DFT results

When BaGaGeH in P3m1 is calculated with LDA, the volume is 20.0 Å³/atom.
When A15 niobium-tin in #223 is calculated with PBEsol, the volume is 18.2 Å³/atom. Experimentally, it has a volume of 18.64 Å³/atom (diffraction).